Simulation summary

TiNi5Cu2 (space group I4/mmm, no. 139), biaxial ε∥ = +1.6%, (001) plane | EAM (force field) | cell volume per atom: 12 Å³ per atom
NbWRuNi5 (space group Pmm2, no. 25), biaxial ε∥ = -1%, (001) plane | PBEsol | cell volume per atom: 12 Å³ per atom
CsMnF6 (space group R-3m, no. 166) | PBEsol | cell volume per atom: 17 Å³ per atom
W2NiAg (space group Pmm2, no. 25), external pressure of 4 GPa | BEEF-vdW | cell volume per atom: 15 Å³ per atom
SiBr4 (silicon tetrabromide) (space group I-43m, no. 217), external pressure of 0.5 GPa | PET-MAD-S 1.6+D3(BJ) (machine-learned potential) | cell volume per atom: 36 Å³ per atom [expt.: SiBr4 (P21/c) at ambient pressure: volume 33.91 Å³/atom (147 K, diffraction)]
ordered MoIn0.5Ga0.5O4 (space group Imm2, no. 44), external pressure of 2.5 GPa | r2SCAN | cell volume per atom: 11 Å³ per atom
In2GeS (space group Pmn21) | PET-OMat-S+D3(BJ) (machine-learned potential) | cell volume per atom: 28 Å³ per atom
Au4Cu4Ge (space group I4/mmm, no. 139) | HSE06 | cell volume per atom: 15 Å³ per atom